compound, space group, theory, remark, formation energy [eV per atom], measured
Cu3Au-type NbIr3, -, r2SCAN, -, -0.69, -
CaTi2GeO6, Fm-3m, LDA, doubtful: it includes the strain energy of another functional's geometry, -2.87, -
Sc2ZrN2S2, P-6m2, PBE, -, -1.40, -
MgInAlO4, R3m, SevenNet-0 (machine-learned potential), -, -2.43, -
hexagonal vanadium diboride, -, PBE, -, -0.75, "formation enthalpy = -212 kJ/mol (at 298 K, by solute-solvent drop calorimetry)"
CdSbGaS4, I-4, revPBE, doubtful: it includes the strain energy of another functional's geometry, -0.33, -
Ta3VSe8, P3m1, PBE+D3(BJ), -, -0.78, -
delafossite AuAlO2, R-3m, r2SCAN, doubtful: it includes the strain energy of another functional's geometry, -1.84, -